Within GGA-PBEsol, 4H-GeC [P6_3mc] (remark: without LO-TO splitting) is found to have a maximum zone-center phonon frequency (no LO-TO splitting) of 768 cm^-1.
NiFe [Pm-3m] (at 7.5 GPa) was studied in EAM (force field), where its volume equals 11 Å³/atom. Experimentally, NiFe (P4/mmm) at ambient pressure has a volume of 11.49 Å³/atom (diffraction).
Within r²SCAN, PbSi3C4 [P-43m] is found to have a m_e* of 0.49 m_e.
Within LDA, PdPtSi2 [Pmn2_1] is found to have a near-Fermi-level density of states (DOS, window half-width ≈ 0.2 eV) of 0.254 states/eV per atom.